DFT results

crystal & space group & case & method & result & observed \\
\hline
SrNiPdBi2 & P21/m & - & DFT-r2SCAN & resistivity at 300 K 34 μΩ cm & - \\
I-copper tungsten sulfide & #121 & - & r2SCAN+D4 & bulk modulus 30 GPa & - \\
monoclinic K2Zn3O4 & #15 & - & DFT-r2SCAN & density 4.31 g/cm³; energy above competing phases -17 meV/atom; cohesive energy 3.53 eV/atom & - \\
TbS & Pm-3m & wavelength: 633, thickness: 10 & DFT-PBEsol & least plasma energy over polarisations 5.40 eV; ratio of the second-greatest to the greatest of the three principal plasma energies 1; reflectance at 633 nm 15 %; plasmonic quality −ε1/ε2 at 633 nm 0.00; lightness L* 49; redness a* -6 & - \\
orthorhombic La4O4S3 & #38 & - & DFT-HSE06 & lattice thermal conductivity along a at 300 K by the Boltzmann equation in HSE06 5.87 W/(m K); lattice thermal conductivity along b at 300 K by the Boltzmann equation in HSE06 7.31 W/(m K); lattice thermal conductivity along c at 300 K by the Boltzmann equation in HSE06 3.38 W/(m K); free path beyond which half of the heat is carried at 300 K by the Boltzmann equation in HSE06 34.9 nm; mean lattice thermal conductivity with one isotope of each element at 300 K by the Boltzmann equation in HSE06 5.53 W/(m K); share of the heat-carrying phonons' scattering that is by four-phonon collisions at 300 K by the Boltzmann equation in HSE06 4.3 % & - \\
tetragonal MnPa4O10 & #87 & - & r2SCAN+U & formation energy -3.7 eV/atom & - \\
Ti3VN4 & Pm-3m & - & DFT-r2SCAN & volume 9 Å³/atom & - \\
X2-yttrium orthosilicate & - & - & r2SCAN+rVV10 & volume 13 Å³/atom & volume = 13.32 Å³/atom (diffraction) \\
monoclinic Gd2MoO6 & - & - & DFT-r2SCAN & shear modulus 55 GPa; Young's modulus 142 GPa & - \\
tetragonal ZnSb2O4 (zinc antimonite) & #135 & - & the Bethe-Salpeter equation (on r2SCAN's bands, from G0W0's gap) & theoretical photon energy of the first bright exciton (counted from G0W0's gap) 4.03 eV & - \\
CaTi2O5 & Pmmn & temperature: 300 & DFT-HSE06 & lattice thermal conductivity in its best direction at 300 K by the Boltzmann equation in HSE06 7.22 W/(m K); mean lattice thermal conductivity with one isotope of each element at 300 K by the Boltzmann equation in HSE06 5.05 W/(m K); share of the heat-carrying phonons' scattering that is by four-phonon collisions at 300 K by the Boltzmann equation in HSE06 8.3 %; free path beyond which half of the heat is carried at 300 K by the Boltzmann equation in HSE06 8.8 nm; lattice thermal conductivity along a at 300 K by the Boltzmann equation in HSE06 7.22 W/(m K); lattice thermal conductivity along b at 300 K by the Boltzmann equation in HSE06 4.35 W/(m K) & - \\
orthorhombic SiTe (silicon monotelluride) & #36 & - & rev-vdW-DF2 & formation energy 0.0 eV/atom & - \\
orthorhombic MoTcB & #63 & - & DFT-r2SCAN & root-mean-square Fermi velocity 5.26 10⁵ m/s; plasma frequency along a 6.81 eV; plasma frequency along b 4.89 eV; plasma frequency along c 6.94 eV & - \\
Sr2CuGa & R3m & - & r2SCAN with the coupling to phonons & Sommerfeld coefficient γ in r2SCAN, with any correction for spin-orbit coupling 9.43 mJ/(mol K²) & - \\
(11-21)-oriented hexagonal Ca2Rh12Sb7 surface & #174 & - & DFT-r2SCAN & surface energy 1.3 J/m2 & - \\
monoclinic MnAu3Al & #11 & - & DFT-r2SCAN & density 13.62 g/cm³; energy above competing phases 9 meV/atom; cohesive energy 3.74 eV/atom; states at Fermi level 0.26 per eV per atom & - \\
monoclinic Sr3Ta2O8 & #15 & - & r2SCAN with the gap of HSE06, with independent particles & highest principal long-wave refractive index 1.89; energy of the single oscillator that stands for its dispersion 10.1 eV & - \\
tetragonal ZnMnSnO4 & #91 & - & DFT-HSE06 & theoretical band gap 1.8 eV & - \\
monoclinic SrCa5O6 & #12 & - & Boltzmann equation in r2SCAN & ratio of the best direction's lattice thermal conductivity to the worst's at 300 K by the Boltzmann equation in r2SCAN 1.15; lattice thermal conductivity in its worst direction at 300 K by the Boltzmann equation in r2SCAN 8.27 W/(m K); mean width of the phonons, as a share of their frequency, in r2SCAN at 300 K 1.9 %; mean lattice thermal conductivity at 300 K by the Boltzmann equation in r2SCAN 8.91 W/(m K) & - \\
cubic Sc4Ni7Si6 & #229 & - & phonons alone in r2SCAN, at 300 K & mean free path of electrons at 300 K in r2SCAN, with any correction for spin-orbit coupling 2.4 nm; phonon-limited resistivity at 300 K 108.56 μΩ cm & - \\
orthorhombic KCuZrS3 & #63 & - & AMSET without the carriers' screening of phonons (r2SCAN's bands fitted to HSE06's, with spin-orbit coupling) & mobility of holes at 600 K by AMSET 6 cm²/(V s); peak power factor with holes at 600 K by AMSET 3.5 μW/(cm K²); Seebeck coefficient with 10¹⁹ holes per cm³ at 600 K by AMSET 381 μV/K; peak figure of merit with holes at 600 K for an assumed lattice 0.19; mobility of holes at 600 K by AMSET along the second-best axis 5 cm²/(V s); rate at which polar phonons scatter holes in the pure crystal at 600 K 411.4 per ps & - \\
orthorhombic BiSbS3 & #62 & wavelength: 520, thickness: 2000, diameter: 20, bias: 3, gap: HSE06, bands: semilocal & AMSET (on r2SCAN's bands) & mobility of electrons in the photodiode 47.5 cm²/(V s); mobility of holes in the photodiode 6.6 cm²/(V s) & - \\
orthorhombic HfTa2C3 & #71 & - & Eliashberg theory (on r2SCAN's linear response, with PBEsol's spin-orbit correction) & Sommerfeld coefficient γ in r2SCAN, with any correction for spin-orbit coupling 6.21 mJ/(mol K²); superconducting temperature by anisotropic Eliashberg theory in r2SCAN, with any correction for spin-orbit coupling 5.7 K; electron-phonon coupling λ 0.68; superconducting temperature by isotropic Eliashberg theory 5.6 K; spread of the superconducting gap over the Fermi surface in r2SCAN, with any correction for spin-orbit coupling 28 %; London penetration depth without defects in r2SCAN, with any correction for spin-orbit coupling 38 nm & - \\
monoclinic HfSnO4 & #13 & - & DFT-r2SCAN & theoretical least direct gap 4.19 eV & - \\